Simulation summary

compound & space group & system & measured & method & remark & result \\
\hline
MoReS4 (molybdenum rhenium sulfide) & - & 2D sheet, +1.6% biaxial strain in its plane & - & WC & - & density of states within about 0.2 eV of the Fermi energy 0.588 states/eV per atom \\
CaAu2ZrSe4 (calcium gold zirconium selenide) & Imm2 & on the lattice of PbAu2ZrSe4 & - & PBE & - & density of states within about 0.2 eV of the Fermi energy 0.146 states/eV per atom \\
Sr2HfRuO6 (strontium hafnium ruthenium oxide) & C2/m & - & - & PBEsol & - & density of states within about 0.2 eV of the Fermi energy 0.268 states/eV per atom; spin polarization near the Fermi level -92.72 %; maximum local spin moment 1.381 μB \\
ordered Ta0.5Nb0.5VSi2 & Pmmm & at 2.5 GPa & - & PBEsol & - & density of states within about 0.2 eV of the Fermi energy 0.611 states/eV per atom \\
BiTiO3 (bismuth titanium oxide) & Pm-3m & - & - & PBE & - & density of states within about 0.2 eV of the Fermi energy 0.459 states/eV per atom \\
CrF2 & P42/mnm & - & CrF2 (P21/c): ordered moment = 3.6 μB (for Cr, give or take 0.2, at 1.9 K, by neutron diffraction, on a powder) & PBEsol & not the ground state & density of states within about 0.2 eV of the Fermi energy 0.536 states/eV per atom; maximum local spin moment 3.450 μB \\
NbMo & Cmmm & +3% biaxial strain in the (100) plane, other dimensions held & - & PBEsol & - & density of states within about 0.2 eV of the Fermi energy 0.693 states/eV per atom; average v_F 6.943 10⁵ m/s; energy difference ΔE with respect to the unstrained lattice 44.47 meV/atom; mean biaxial stress (tension positive) 14.22 GPa \\
Mn2CoAgSb2 & R3m & - & - & PBEsol & - & density of states within about 0.2 eV of the Fermi energy 0.337 states/eV per atom; spin polarization near the Fermi level 70.36 %; maximum local spin moment 3.808 μB \\
IrAl2 & P4/mmm & - & - & PBEsol & - & density of states within about 0.2 eV of the Fermi energy 0.326 states/eV per atom; average v_F 8.420 10⁵ m/s \\
ordered Ge0.5SiSn0.5C & P3m1 & - & - & MS2 & - & density of states within about 0.2 eV of the Fermi energy 0.107 states/eV per atom \\
MgAl2CGe & P3m1 & - & - & SCAN & - & density of states within about 0.2 eV of the Fermi energy 0.136 states/eV per atom \\
Li2NbBiSe6 (lithium niobium bismuth selenide) & R-3 & - & - & r2SCAN & - & density of states within about 0.2 eV of the Fermi energy 0.621 states/eV per atom \\